First-principles data

We ran PBEsol on a two-dimensional structure of InTe (on the lattice of InSe) and found that its electron affinity is 3.52 eV.
When Bi4SSe3I4 (Pm) is calculated with PBEsol+D3(BJ), the theoretical band gap is 1.39 eV.
When InGaPSb (Pmm2) (-2.4% biaxial strain in the (001) plane) is calculated with LDA, the volume is 25.4 Å³/atom.
We ran PET-OMAD-S (machine-learned potential) on LuNi2B2C (I4/mmm) (+3.6% biaxial strain in the (110) plane, other dimensions held) and found that its energy relative to the unstrained cell is 36.43 meV/atom and its mean in-plane stress, positive in tension is 14.54 GPa.
When a two-dimensional structure of MoW3S2Se6 (+1% biaxial strain in its plane) is calculated with r2SCAN+rVV10, the mean electron effective mass is 0.36 m_e.
We ran PBE on Y5Co2Sb (I4/mcm) and found that its lattice constant a is 7.615 Å and its lattice constant c is 13.42 Å.
When MnFe2Ni3 (Pmma) is calculated with PBE, the density of states within about 0.4 eV of the Fermi level is 1.026 states/eV per atom, the spin polarisation near the Fermi level is -12.09 % and the largest spin moment on one atom is 2.653 μB.
We ran PBEsol on Sb10Te3 (R-3m) (+1.5% biaxial strain in the (0001) plane) and found that its lattice constant a is 4.381 Å, its lattice constant c is 72.45 Å, its density is 6.622 g/cm³, its mean distance to the nearest neighbour is 2.987 Å, its shortest distance from Te to its first shell of neighbours is 3.027 Å and its longest distance from Te to its first shell of neighbours is 3.394 Å. As measured, unstrained Sb10Te3 (R-3m) has a = 4.289, c = 75.51 Å (293 K, diffraction).
We ran PBEsol+D3(BJ) on LaBi2O4Cl (P4/mmm) and found that its theoretical smallest direct gap is 1.365 eV. As measured, LaBi2O4Cl (P21/c) has a band gap of 2.79 eV (powder, optical absorption edge).
When Ni3Cu3Sb2 (Pmm2) is calculated with PET-OMat-S (machine-learned potential), the shear modulus (Hill average) is 37.67 GPa, the Young's modulus (Hill average) is 103.2 GPa, the Poisson's ratio (Hill average) is 0.370, the longitudinal speed of sound in a polycrystal is 4.440 km/s, the transverse speed of sound in a polycrystal is 2.018 km/s and the elastic Debye temperature is 283.1 K.
We ran PBEsol on beta-Si3N4 (P63/m) and found that its density is 3.151 g/cm³, its mean distance to the nearest neighbour is 1.741 Å, its lattice constant a is 7.648 Å, its lattice constant c is 2.919 Å and its mean distance from the Si site to its 4 nearest neighbours is 1.744 Å. In the lab, it shows a density of 3.192 g/cm³ (β, single crystal, flotation) and a = 7.61, c = 2.92 Å (β).
We ran SevenNet-l3i5 (machine-learned potential) on monoclinic CoGe (C2/m) and found that its formation energy is -0.25 eV/atom.
We ran PBE on a two-dimensional structure of Sb2SeTe2 (+2.25% biaxial strain in its plane) and found that its hole mass (harmonic mean over directions) is 0.698 m_e.
We ran PBE on NbRuB (P-62m) (+3% uniaxial strain along [11-20]) (remark: doubtful) and found that its energy relative to the unstrained cell is 10.41 meV/atom.
We ran PBEsol on VZrTiN3 (P3m1) and found that its formation energy is -1.61 eV/atom.
When Gd2SiWO8 (I-4) is calculated with PBEsol, the net magnetic moment is 1.17 μB/atom.
We ran PBE on Pb3HfSn2O9 (Cmmm) and found that its lattice constant a is 5.837 Å, its lattice constant b is 17.54 Å, its lattice constant c is 4.147 Å, its density is 9.240 g/cm³ and its mean distance to the nearest neighbour is 2.202 Å.
We ran SCAN on PbCuH4 (P4/mmm) (remark: doubtful: it includes the strain energy of another functional's geometry) and found that its formation energy is 0.52 eV/atom.
We ran PBEsol on Ag4In (P-6m2) (+2.4% biaxial strain in the (0001) plane) and found that its lattice constant a is 3.059 Å, its lattice constant c is 22.72 Å, its density is 9.854 g/cm³, its mean distance to the nearest neighbour is 2.866 Å, its shortest distance from Ag to its first shell of neighbours is 2.833 Å and its longest distance from Ag to its first shell of neighbours is 3.059 Å.
When FeNi2Ge (P4/mmm) (-1% biaxial strain in the (001) plane) is calculated with r2SCAN (remark: not the ground state), the density of states within about 0.2 eV of the Fermi level is 0.585 states/eV per atom, the mean Fermi velocity is 3.963 10⁵ m/s, the spin polarisation near the Fermi level is -4.26 % and the largest spin moment on one atom is 2.686 μB.
We ran r2SCAN on Zr5Al2C3 (R-3m) (+3% uniaxial strain along [11-20], other dimensions held) and found that its density of states within about 0.2 eV of the Fermi level is 0.276 states/eV per atom, its energy relative to the unstrained cell is 13.48 meV/atom and its uniaxial stress, positive in tension is 8.384 GPa.
We ran MACE-MPA-0 (machine-learned potential) on TaMo (Cmmm) (on the lattice of WMo) and found that its lowest optical phonon at the zone centre (negative if imaginary) is 170.3 cm⁻¹.
We ran LDA+U on NaVPO5 (C2/c) (no spin) and found that its density of states within about 0.4 eV of the Fermi level is 0.292 states/eV per atom.
When Li3AuBr4 (I4/mmm) is calculated with PET-MAD-S 1.6 (machine-learned potential), the volume is 22.1 Å³/atom.
We ran PBEsol on RbKAl2Cl8 (Cmmm) and found that its formation energy is -1.68 eV/atom.
We ran PBE on SiC7 (P-43m) and found that its theoretical band gap is 2.68 eV.
We ran PBEsol on a two-dimensional structure of GeS (+1.2% uniaxial strain in its plane, at right angles to a shortest lattice vector) and found that its lowest optical phonon at the zone centre (negative if imaginary) is 83.69 cm⁻¹.
We ran HSE06@PBE on InAlO3 (P63/mmc) and found that its theoretical band gap is 4.00 eV.
When Cd2SeTe (P-4m2) (+2% biaxial strain in the (001) plane) is calculated with PBEsol, the lattice constant a is 4.547 Å, the lattice constant c is 6.086 Å, the density is 5.693 g/cm³, the mean distance to the nearest neighbour is 2.707 Å, the shortest distance from Cd to its first shell of neighbours is 2.677 Å and the longest distance from Cd to its first shell of neighbours is 2.798 Å.
We ran PBE on SnSi3O8 (Fmm2) and found that its theoretical band gap is 3.35 eV.
When Nb2CN (P4/mmm) is calculated with PBE, the density of states within about 0.2 eV of the Fermi level is 0.433 states/eV per atom and the mean Fermi velocity is 7.913 10⁵ m/s.
We ran PBE on HgZn3S2Se2 (P3m1) and found that its formation energy is -0.59 eV/atom.